formula & space group & case & functional & result & measured \\
\hline
ordered In0.5Ga0.5N & P3m1, trigonal & +1.2% shear strain between [0001] and [1-100] & HSE06@PBE & theoretical minimum vertical band gap 1.340 eV & In0.5Ga0.5N (alloy, wurtzite, P63mc): band gap = 1.75 eV (film, 295 K, optical absorption) \\
cubic potassium niobate & - & -1.5% biaxial strain in the (110) plane & SevenNet-0+D3(BJ) (machine-learned potential) & elastic strain energy 6.448 meV per atom; mean in-plane normal stress in the tension-positive convention -5.381 GPa & - \\
lanthanum dititanate & Cmc2_1, orthorhombic & -1.5% biaxial strain in the (010) plane & GGA-PBEsol & lowest Γ-point phonon frequency excluding acoustic modes (imaginary reported as negative) 41.24 cm-1 & - \\
Hf2CN & P4/mmm & - & PET-OMat-S (machine-learned potential) & formation energy from the elements -1.47 eV/atom & - \\